Compound  Symmetry  Case  Theory  Remark  Result  measured
O2S3Sb2Sr2  C2/m  Sb(i)^{×}, 27-atom cell  r2SCAN  doubtful  calculated largest gap near EF 0.335 eV  undoped O2S3Sb2Sr2 (P21/c): band gap = 2.44 eV (powder, diffuse reflectance)
Ge2MgSrZn2  P-3m1  (11-20) face, 10.7 Å film  GAM  -  electronic DOS in a window of about ±0.2 eV centered on the Fermi energy 0.221 states/eV per atom  -
Ge3MgRh4Sr2  C222  -  HSE06  -  electronic DOS in a window of about ±0.4 eV centered on the Fermi energy 0.328 states/eV per atom  -
CuNi5  P4/mmm  -  r2SCAN+rVV10  doubtful: it includes the strain energy of another functional's geometry  enthalpy of formation 0.02 eV atom⁻¹  -
C2Hf4N3Nb  I4mm  (1 1 0) face, 6.8 Å film  PBEsol  -  specific surface energy 1.72 J/m^2  -
CGe4Si2Sn3  C2  -  r2SCAN  -  direction-averaged hole mass mh (harmonic mean) 0.062 m_0; E_mix (ref. Si5CGe4 and Sn5CGe4, both I-4) 14.24 meV atom⁻¹  -
AlNi5  Pmmn  -  SevenNet-0 (machine-learned potential)  without LO-TO splitting  highest optical phonon frequency at Γ 324 cm⁻¹  -
Be3S2Se2Zn  Cmm2  -  GW (G0W0 from HSE06)  -  calculated largest gap near EF 3.817 eV; calculated HOMO-LUMO energy gap ΔEHL 3.817 eV  -
Al2O6PbSr  Fm-3m  -  MACE-MPA-0 (machine-learned potential)  -  G_VRH 67.22 GPa; Young's modulus E in the Hill approximation 171.8 GPa; highest Gamma-point phonon wavenumber of the calculated cell 669.0 cm⁻¹; Hill-averaged Poisson ratio 0.278; speed of sound (longitudinal, polycrystalline) 5.768 km s⁻¹; speed of sound (shear waves, polycrystal) 3.200 km s⁻¹  -
HfPt3S8  C2/m  -  HSE06+D3  -  average layer-to-layer distance 5.752 Å  -
Mo2TaTi  Cmcm  (0 0 1) face, 9.0 Å film  HSE03  doubtful: it includes the strain energy of another functional's geometry  specific surface energy 2.49 J/m^2  -
B6ScV2  P6/mmm  (10-10) face, 4.5 Å film  HSEsol  -  electronic DOS in a window of about ±0.2 eV centered on the Fermi energy 0.360 states/eV per atom  -
MoPt2  Cmcm  O(i)^{×}, 36-atom cell  r2SCAN  -  electronic DOS in a window of about ±0.4 eV centered on the Fermi energy 0.559 states/eV per atom  -
8H-CSi  P6_3mc  -  r2SCAN  -  unit-cell parameter a 3.078 Å; c 20.13 Å  a = 3.079, c = 20.147 Å (8H1 (ccch stacking))
AgCuSb  P4/nmm  Si(Sb), 1 in 8  LDA  -  electronic DOS in a window of about ±0.4 eV centered on the Fermi energy 0.320 states/eV per atom  -
Ta3GaN  Cmcm  -  LDA  -  calculated VBM–CBM gap 0.00 eV  -
Al4GaIn3Sb8  Pm  V(Sb)^{×} (site 1 of 8), 32-atom cell, from the pure elements  PET-MAD-S 1.6 (machine-learned potential)  -  defect formation energy 2.46 eV  -
AlAs3Ga4N2  R3m  -  PET-OMAD-S (machine-learned potential)  -  G_VRH 38.57 GPa; Young's modulus E in the Hill approximation 101.4 GPa; elastic stiffness c11 135.5 GPa; elastic stiffness c12 70.47 GPa; elastic stiffness c13 54.35 GPa; elastic stiffness c33 197.4 GPa  -
La4YGa5  P4/mmm  -  PET-MAD-S 1.6 (machine-learned potential)  doubtful: it relaxed to a cell whose proportions differ from the given one's by over 8%  enthalpy of formation -0.62 eV atom⁻¹  -
Ga8Sn  I4/mmm  -  OFR2  doubtful: it includes the strain energy of another functional's geometry  enthalpy of formation 0.13 eV atom⁻¹  -
Ag5Pt3Ta  Imm2  -  TM  -  calculated VBM–CBM gap 0.00 eV  -
BrCuINa  P3m1  (11-20) face, 8.7 Å film  AM05  -  specific surface energy 0.11 J/m^2  -
Heusler Co2FeGe  Fm-3m  Ag(Ge), 1 in 8  r2SCAN  -  electronic DOS in a window of about ±0.4 eV centered on the Fermi energy 0.280 states/eV per atom; spin polarization near the Fermi level 23.64 %; net spin magnetization integrated over the cell 45.03 μ_B; maximum atom-resolved spin moment 3.090 μ_B  -
V2Sn2S5Se3  Pm  Cl substituting for Se (site 2 of 3), 1 in 6  r2SCAN+D3(BJ)  -  substitution energy E_sub -1.59 eV  -
K2NiBr5  I4mm  Te substituting for Br (5-fold site), 1 in 20  HLE17  -  net spin magnetization integrated over the cell 3 μ_B; maximum atom-resolved spin moment 1.013 μ_B  -
BCo6Hf2  -  (111)-oriented film, about 9 Å thick (on the ordered crystal's own axes), with Ni for the outermost Co  PBEsol  -  WF 4.84 eV  -
AsGa4N2P  Cm  -  r2SCAN+SOC  -  electronic DOS in a window of about ±0.4 eV centered on the Fermi energy 0.080 states/eV per atom  -
Ag5Sn  -  (010) film, about 9 Å thick ({110} on the underlying cubic axes)  PBEsol  -  unit-cell parameter a 5.052 Å; unit-cell edge length b 5.065 Å; average nearest-neighbor distance 2.798 Å; thickness between the outermost atoms 7.030 Å  -
BiCsSe2  R-3m  Sn(Bi), 1 in 7  PBEsol+D3(BJ)  -  calculated largest gap near EF 0.728 eV; calculated HOMO-LUMO energy gap ΔEHL 0.154 eV  -
Ca2Pt3RhSi4  P-4m2  -  r2SCAN  -  unit-cell parameter a 4.104 Å; c 10.11 Å  -
S2Se2Sn2Te2Ti  C2/m  -  r2SCAN+D3(BJ)  -  ρ 5.296 g/cc; average nearest-neighbor distance 2.619 Å; unit-cell parameter a 14.24 Å; unit-cell edge length b 3.701 Å; c 9.486 Å; interaxial angle β in the conventional cell 107.0 deg  -
RuRhCoNi2  Cm  -  PET-OMat-S (machine-learned potential)  -  average volume per atom 12.1 Å³/atom  -